Sn3Ge5 [Pm] (biaxially strained by +0.5% in the (001) plane) was studied in RPBE, where its calculated band gap equals 0.00 eV.
Within HSE06@PBE, chalcopyrite AgGaS2 [I-42d] is found to have a calculated band gap of 2.21 eV. Measurements on it find a band gap of 2.64 eV (chalcopyrite, 298 K, direct).
Pb2LaTaO6 [C2/m] was studied in SCAN, where its calculated band gap equals 2.12 eV.
ScNbO4 [P-4m2] was studied in HSEsol, where its calculated band gap equals 3.27 eV. In the lab, ScNbO4 (P2/c) shows an optical gap of 4.8 eV (from a fit with excitons, not a Tauc plot, at room temperature, by diffuse reflectance, on a powder).
Within HSE, Cu3NbS4 [P-43m] (at the lattice parameters of Cu3VS4) is found to have a calculated band gap of 2.65 eV.
Ge3Si5 [P3m1] (ε_biax = -3% in the (0001) plane, all other strains zero) was studied in GW (G0W0@PBE), where its calculated band gap equals 0.57 eV.
LaInGa [P-6m2] (biaxially strained by +0.75% in the (10-10) plane) was studied in PBE+D3(BJ), where its calculated band gap equals 0.00 eV.
CrO [P4_2/mmc] (biaxially strained by +1.6% in the (001) plane) was studied in r²SCAN, where its calculated band gap equals 1.52 eV.
Ba4GaTaO8 [C2/m] (+3.6% uniaxial deformation along [100]) was studied in GGA-PBE, where its calculated band gap equals 3.19 eV.
NaLiH2 [P4/mmm] was studied in GW (G0W0@PBE), where its calculated band gap equals 5.78 eV.
GaAlAsSb [R3m] was studied in GGA-PBEsol, where its calculated band gap equals 0.38 eV.
Zn2SiO4 [I-42d] (biaxially strained by -0.75% in the (001) plane) was studied in HSE06@PBE, where its calculated band gap equals 4.74 eV. Experiment gives unstrained Zn2SiO4 (willemite, R-3) a band gap of 5.4 eV.
Within GGA-PBE, RbLiMgF4 [P4/mmm] is found to have a calculated band gap of 5.65 eV.
Within LDA, beta-BiI is found to have a calculated band gap of 0.44 eV. Experiment gives BiI (C2/m) a band gap of 0.09 eV (ARPES).
Y3LuO6 [R3] (+3.6% biaxial strain in the (0001) plane, other dimensions held) was studied in GGA-PBE, where its calculated band gap equals 3.96 eV.
Mg2HfGeO6 [R3] was studied in GW (G0W0@PBEsol), where its calculated band gap equals 5.73 eV.
wurtzite BeSe [P63mc] was studied in HSE06@PBE, where its calculated band gap equals 4.06 eV. In experiments on BeSe (F-43m), the band gap is 4.2 eV.
Within GGA-PBE, α-TeO2 [P4_12_12] (-1.2% uniaxial deformation along [110]) is found to have a calculated band gap of 2.71 eV. When unstrained TeO2 (α, P41212) is measured, the optical gap is 3.75 eV.
LiAg2BN2 [I4/mmm] was studied in LDA, where its calculated band gap equals 0.00 eV.
Zn4SiS6 [Cc] was studied in HSE06@PBE, where its calculated band gap equals 2.74 eV.
Zr2CSn MAX phase (biaxially strained by +0.75% in the (0001) plane) was studied in r²SCAN, where its calculated band gap equals 0.00 eV.
Within PBE+D3, KLaAu4O8 [I-4] is found to have a calculated band gap of 1.51 eV.
Cs2LiSbI6 [Fm-3m] (biaxially strained by -0.75% in the (001) plane) was studied in HSE06@PBE, where its calculated band gap equals 2.21 eV.
Within GGA-PBEsol, Ti2TaMoSe8 [Pmm2] (ε_biax = +2.4% in the (010) plane, all other strains zero) is found to have a calculated band gap of 0.00 eV.